Calculated properties

Experiment gives RuAl2 (Fddd) a band gap of 0.3 eV (polycrystal, 95% dense, Arrhenius fit of resistivity above 500 K). At the DFT (PBEsol) level, RuAl2 (space group Fddd) (remark: doubtful: the gap is so narrow that the bands may be crossed or inverted) shows a calculated band gap Eg of 0.05 eV.

At the hybrid DFT (HSE06) level, Zn₃Se₂Te (space group Imm2, orthorhombic) shows a calculated band gap Eg of 1.98 eV.

At the hybrid DFT (HSE06) level, orthorhombic perovskite bismuth indate (space group Pna2₁, orthorhombic) (biaxial ε∥ = +2.4%, (001) plane) shows a calculated band gap Eg of 4.08 eV.

At the r²SCAN+rVV10 level, GaSc3Se3Te3 (space group Pm) shows a calculated band gap Eg of 0.52 eV.

According to hybrid DFT (HSE06), Pb3Sn2S2Se3 (space group R3m) has a calculated band gap Eg of 0.46 eV.

According to PBEsol+SOC, NiW (space group P4/mmm, tetragonal) has a calculated band gap Eg of 0.00 eV.

At the PBEsol+D3(BJ) level, ordered In₀.₂₅Ga₀.₇₅P₀.₅As₀.₅ (space group Cm, monoclinic) shows a calculated band gap Eg of 0.67 eV.

At the HSEsol level, TiTa2NbC4 (space group P4/mmm) shows a calculated band gap Eg of 0.00 eV.

At the DFT (LDA) level, InScRb₂I₂Br₄ (space group P1̄, triclinic) shows a calculated band gap Eg of 2.04 eV.

According to optB88-vdW, ordered Hf₀.₅Zr₀.₅SSe (space group Cm, monoclinic) has a calculated band gap Eg of 0.63 eV.

As measured, MnB2 (P6/mmm) has a band gap of 0 eV (a metal, no gap). According to hybrid DFT (HSE06), manganese diboride (MnB₂) (space group Cmmm, orthorhombic) (remark: not the ground state; doubtful: it relaxed to a cell whose proportions differ from the given one's by over 8%) has a calculated band gap Eg of 0.00 eV.

According to TASK, ordered In₀.₂₅Al₀.₇₅P₀.₅As₀.₅ (space group P3m1, trigonal) has a calculated band gap Eg of 2.48 eV.

According to r²SCAN+D3(BJ), scandium oxide bromide (ScOBr) (space group Pmmn, orthorhombic) has a calculated band gap Eg of 3.76 eV.

At the DFT (LDA) level, SrCaAu2Al2 (space group P-3m1) (on the lattice of SrCaAu2Ga2) shows a calculated band gap Eg of 0.00 eV.

In experiments on unstrained CdSe (zincblende, F-43m), the band gap is 1.7 eV (300 K). At the DFT (PBEsol) level, zinc-blende CdSe (space group F-43m) (-2.4% uniaxial strain along [111], other dimensions held) shows a calculated band gap Eg of 0.45 eV.

At the hybrid DFT (HSE06) level, In₂S₂Te (space group I4₁md, tetragonal) shows a calculated band gap Eg of 2.47 eV.

According to hybrid DFT (HSE06), La2HfO5 (space group C2/c) has a calculated band gap Eg of 4.86 eV.

According to r²SCAN+rVV10, Mo₂RuNb (space group P4/mmm, tetragonal) has a calculated band gap Eg of 0.00 eV.

At the DD-RSH-CAM level, Sc₂Ca₃O₆ (space group I4/mmm, tetragonal) shows a calculated band gap Eg of 6.00 eV.

According to hybrid DFT (HSE06), TaHf₂C₃ (space group I4/mmm, tetragonal) has a calculated band gap Eg of 0.00 eV.

At the PBEsol+U level, layered lithium cobalt dioxide shows a calculated band gap Eg of 2.79 eV.

At the TASK level, RbBa2TaO5 (space group Immm) (+1.6% biaxial strain in the (010) plane) shows a calculated band gap Eg of 4.49 eV.

According to hybrid DFT (HSE06), Ga₆Sb₅N (space group P31m, trigonal) has a calculated band gap Eg of 0.00 eV.

At the DFT (PBEsol) level, FeWV₄ (space group Cmmm, orthorhombic) shows a calculated band gap Eg of 0.00 eV.

According to DFT (r2SCAN), LuHfZr2N (space group P4/mmm) has a calculated band gap Eg of 0.00 eV.

At the mBEEF level, AgAuPdLa (space group R3m, rhombohedral) shows a calculated band gap Eg of 0.00 eV.

At the hybrid DFT (HSE06) level, NbTl₂FrS₄ (space group I4̄2m, tetragonal) (uniaxial [110] strain of -1.6%) shows a calculated band gap Eg of 3.32 eV.

In experiments on Ca3GeO (Imma), the optical gap is 0.8 eV (from a Tauc plot for a direct gap, at room temperature, by diffuse reflectance, on a pressed powder). According to hybrid DFT (HSE06), cubic antiperovskite Ca₃GeO (space group Pm3̄m, cubic) (uniaxial [001] strain of +1.5%) has a calculated band gap Eg of 0.42 eV.

At the hybrid DFT (HSE06) level, TiCu2Ga (space group Fm-3m) (on the lattice of TiCu2Al) shows a calculated band gap Eg of 0.00 eV.

In experiments on unstrained AlN (zinc blende, F-43m), the band gap is 5.34 eV (indirect). At the QSGW level, AlN (space group F-43m) (+1.5% uniaxial strain along [111]) shows a calculated band gap Eg of 5.68 eV.

According to hybrid DFT (HSE06), MoBaPO₆ (space group P312, trigonal) (remark: not the ground state) has a calculated band gap Eg of 2.25 eV.

At the QSGW level, SrKSb (space group F4̄3m, cubic) shows a calculated band gap Eg of 2.61 eV.